Calculated properties

Formula	Symmetry	Case	Method	Result	measured
Sr₂AgHgSnBi	P3m1	(0001) surface plane	r2SCAN+rVV10	surface energy per unit area 0.92 J m⁻²	-
La2O2Se	P-3m1	-	r2SCAN+rVV10	bulk modulus K 101 GPa	-
Pd3InSi4	Pm	-	DFT-r2SCAN	ρ_calc 6.55 g/cm3; energy relative to competing phases 67 meV atom⁻¹; crystal binding energy relative to isolated atoms 4.52 eV per atom; DOS(EF) 0.24 per eV per atom	-
iron scandium oxide (Fe₃ScO₆)	P2₁	-	r2SCAN+U	ρ_calc 4.61 g/cm3; energy relative to competing phases 51 meV atom⁻¹	-
zirconium platinum boride (Zr₃PtB₃)	R3̄m	-	DFT-r2SCAN	cell volume per atom 14.1 Å³ per atom	-
Au₂Si₃Bi	Pmma	-	DFT-r2SCAN	cell volume per atom 21.6 Å³ per atom	-
CuGeC	P3̄m1	-	DFT-r2SCAN	ρ_calc 6.12 g/cm3; energy relative to competing phases 346 meV atom⁻¹; crystal binding energy relative to isolated atoms 4.78 eV per atom; DOS(EF) 0.26 per eV per atom	-
CmCr₂Si₂C	P4/mmm	-	DFT-r2SCAN	E_form -0.41 eV per atom	-
SrInO2(NO2)	P1	-	DFT-r2SCAN	ρ_calc 4.79 g/cm3; energy relative to competing phases 159 meV atom⁻¹; crystal binding energy relative to isolated atoms 4.49 eV per atom	-
yttrium dioxymonocyanamide	P3̄m1	-	the RPA on formation and cohesion (on r2SCAN's orbitals)	RPA-calculated E_form -2.36 eV per atom; cohesive energy in the random-phase approximation 6.66 eV per atom	-
yttrium chromium molybdenum nitride (YCrMoN₄)	Cm	-	DFT-r2SCAN	ρ_calc 4.92 g/cm3; energy relative to competing phases 120 meV atom⁻¹; crystal binding energy relative to isolated atoms 5.55 eV per atom; DOS(EF) 0.14 per eV per atom	-
lead silicide (PbSi₆)	P2₁/m	-	DFT-r2SCAN	cell volume per atom 22.3 Å³ per atom	-
Y-Mo-Fe compound YMo₄Fe₈	I4/mmm	-	DFT-r2SCAN	cell volume per atom 14.2 Å³ per atom	-
aluminum ruthenium oxide (AlRuO₄)	P2/c	-	DFT-r2SCAN	E_form -1.96 eV per atom	-
manganese rhodium antimonide (MnRh₃Sb₄)	Pmna	-	r2SCAN+rVV10	total magnetic moment per atom 0.00 μ_B/atom	-
fergusonite lanthanum orthoniobate	C2/c	-	DFT-PBEsol	bulk modulus K 127 GPa	bulk modulus 111 GPa (high-pressure study to 3.3 GPa)